{"formula": "Sn1 Te4 Zr1", "sg": "No. 10", "case": "sheet, 2 layers", "xc": "rVV10", "remark": "doubtful: the cells may differ in a second way, such as a distortion that only some of them made, so their differences needn't come from the stated change", "density of states within about 0.2 eV of the Fermi energy [states/eV per atom]": 0.413}
{"formula": "C1 Ge2 Si5", "sg": "No. 156", "case": "substitutional Ga on the Si site (site 3 of 5), 5% Ga", "xc": "rMS-RPBEl", "density of states within about 0.4 eV of the Fermi energy [states/eV per atom]": 0.096}
{"formula": "Fe2 O3 Pr2 Se2", "sg": "No. 139", "xc": "DFT-PBEsol", "average volume per atom [A^3/atom]": 15.4}
{"formula": "Ca2Pd3Al4Ge", "sg": "P-4m2", "xc": "LAK", "formation enthalpy [eV/atom]": -0.60}
{"formula": "(010)-oriented Ba1 Bi1 Cu1 Te3 surface", "sg": "No. 11", "case": "8.8 Å film", "xc": "DFT-r2SCAN", "calculated E_gap [eV]": 1.32}
{"formula": "Cr1 I6 Li1 Rb2", "sg": "No. 164", "xc": "HISS", "largest atomic spin magnetic moment [Bohr magnetons]": 3.332}
{"formula": "wolframite-type ScNbO4", "sg": "P2/c", "xc": "HISS", "calculated largest E_g near the Fermi energy [eV]": 6.054, "calculated energy of the lowest unoccupied state relative to the highest occupied state [eV]": 6.054, "experiment": "optical gap = 4.8 eV (from a fit with excitons, not a Tauc plot, at room temperature, by diffuse reflectance, on a powder)"}
{"formula": "δ-elemental chromium", "case": "substitutional Mg (14-fold site), 1 in 32", "xc": "HSEsol", "density of states within about 0.4 eV of the Fermi energy [states/eV per atom]": 0.468}
{"formula": "Rh3Cu", "sg": "R-3m", "xc": "DFT-PBEsol", "density of states within about 0.2 eV of the Fermi energy [states/eV per atom]": 1.123, "⟨v_F⟩ [10⁵ m/s]": 4.363, "arithmetic mean of the Voigt and Reuss shear moduli [GPa]": 129.7, "Young's modulus (Voigt–Reuss–Hill average) [GPa]": 333.1, "single-crystal elastic constant C11 [GPa]": 470.6, "single-crystal elastic constant C12 [GPa]": 161.4}
{"formula": "(100)-oriented Ag1 Ca1 Cu1 Si2 surface", "sg": "No. 119", "case": "6.2 Å film", "xc": "AM05", "γ_surf [J/m²]": 1.33}
{"formula": "Al2 Ba3 Sn2", "case": "(100) film, about 11 Å thick, with Cd for the outermost Al", "xc": "DFT-r2SCAN", "vacuum work function [eV]": 3.11}
{"formula": "zinc-blende cadmium monosulfide", "xc": "WC", "calculated E_gap [eV]": 0.93, "experiment": "band gap = 2.41 eV (cubic)"}
{"formula": "Sb2SSeTe", "case": "Ge substituting for Sb (site 4 of 6) in a sheet, 1 in 18", "xc": "DFT-r2SCAN", "remark": "doubtful: the cells may differ in a second way, such as a distortion that only some of them made, so their differences needn't come from the stated change", "substitutional energy [eV]": 0.25}
{"formula": "Ga1 La1 Pd1", "sg": "No. 187", "xc": "HLE17", "density of states within about 0.4 eV of the Fermi energy [states/eV per atom]": 1.227}
{"formula": "Al1 In5 P4 Sb2", "sg": "No. 1", "case": "substitutional Sn on the In site (site 1 of 5), 1 in 20", "xc": "DFT-PBEsol", "calculated energy of the lowest unoccupied state relative to the highest occupied state [eV]": 0.000}
{"formula": "K4OBr2", "sg": "I4/mmm", "case": "(100) surface, 5.1 Å film", "xc": "vdW-DF2", "E_vac − E_CBM [eV]": 2.33}
{"formula": "Ni1 Pd1 Si1", "sg": "No. 189", "xc": "MACE-MPA-0 (machine-learned potential)", "incompressibility [GPa]": 169}
{"formula": "(100)-oriented Ag1 Sc1 Te2 surface", "sg": "No. 113", "case": "13.4 Å film", "xc": "BEEF-vdW", "calculated E_gap [eV]": 0.58}
{"formula": "Cr1 Pt12 Sn3", "sg": "No. 123", "case": "substitutional Ni on the Pt site (site 2 of 5), 1 in 24", "xc": "DFT-r2SCAN", "density of states within about 0.4 eV of the Fermi energy [states/eV per atom]": 0.661, "spin polarization near the Fermi level [%]": 31.63, "total magnetic moment per cell [Bohr magnetons]": 6.647, "largest atomic spin magnetic moment [Bohr magnetons]": 3.314}
{"formula": "CoAlCl6", "case": "Zn substituting for Co in a sheet, 1 in 4", "xc": "DFT-r2SCAN", "thickness between the outermost atoms [Å]": 2.762, "average of the 6 shortest interatomic distances from the doping site [Å]": 2.446}
{"formula": "Cd5InHg2Zn4S12", "sg": "Cm", "case": "close pair", "xc": "vdW-DF2", "remark": "doubtful: it includes the strain energy of another functional's geometry", "pair interaction energy (negative = attractive) [eV]": 0.177}
{"formula": "Ac1 Ca1 O6 Os1", "sg": "No. 149", "case": "substitutional Br on the O site, 1 in 18", "xc": "DFT-HSE06", "total magnetic moment per cell [Bohr magnetons]": 4, "largest atomic spin magnetic moment [Bohr magnetons]": 1.002}
{"formula": "F5 K1 Mn1 Rb1", "sg": "No. 47", "xc": "B3PW91", "largest atomic spin magnetic moment [Bohr magnetons]": 3.745}
{"formula": "Cd4 Hf1 O8 Sn1", "sg": "No. 10", "case": "neutral Cd self-interstitial, 28-atom cell", "xc": "DFT-PBEsol", "calculated largest E_g near the Fermi energy [eV]": 0.610, "calculated energy of the lowest unoccupied state relative to the highest occupied state [eV]": 0.000}
{"formula": "Ge3 N8 Si2 Sn1", "sg": "No. 12", "case": "neutral N-site vacancy (next to 1 Ge, 2 Si and 1 Sn), 28-atom cell", "xc": "DFT-r2SCAN", "average outward relaxation of the first-neighbor shell around the defect [Å]": 0.001, "greatest distance moved by any host atom [Å]": 0.596}
{"formula": "(001)-oriented Ca1 Sn1 Zn1 surface", "sg": "No. 62", "case": "15.9 Å film", "xc": "r²SCAN+SOC", "remark": "doubtful: it includes the strain energy of another functional's geometry", "γ_surf [J/m²]": 0.90}
{"formula": "Ge1 Se2 Sn1", "sg": "No. 11", "xc": "TM", "calculated E_gap [eV]": 0.83}
{"formula": "Ba2HfSe4", "sg": "I4/mmm", "xc": "HISS", "calculated lowest direct band-gap energy E_dir [eV]": 1.723, "harmonic mean of the directional hole effective masses [m₀]": 0.703}
{"formula": "Ga1 Pt12 Sn3", "sg": "No. 123", "case": "substitutional Au on the Pt site (site 2 of 5), 1 in 24", "xc": "DFT-r2SCAN", "substitutional energy [eV]": 0.74}
{"formula": "Be1 Hg3 Te4", "sg": "No. 121", "case": "substitutional Au on the Hg site (site 2 of 2), 1 in 12", "xc": "DFT-PBEsol", "substitutional energy [eV]": 0.58}
{"formula": "C3 Si4 Sn3", "sg": "No. 1", "case": "substitutional P on the C site (site 3 of 3), 1 in 9", "xc": "DFT-PBEsol", "density of states within about 0.4 eV of the Fermi energy [states/eV per atom]": 0.222}
{"formula": "Cu3 Ni4 Ti1", "sg": "No. 139", "xc": "PET-OMat-S (machine-learned potential)", "arithmetic mean of the Voigt and Reuss shear moduli [GPa]": 66.95, "Young's modulus (Voigt–Reuss–Hill average) [GPa]": 177.8, "single-crystal elastic constant C11 [GPa]": 237.6, "single-crystal elastic constant C12 [GPa]": 130.0, "single-crystal elastic constant C13 [GPa]": 152.4, "single-crystal elastic constant C33 [GPa]": 202.8}